Simulation summary

Formula  experimental value  Theory  Result
spinel mercury chromium sulfide  optical gap = 1.4 eV (optical absorption edge)  HSEsol  computed band-gap energy 0.86 eV
t-sodium thiophosphate  -  PBEsol, harmonic, on the crystal relaxed again in that  highest Γ phonon frequency (with NAC) 551 cm^-1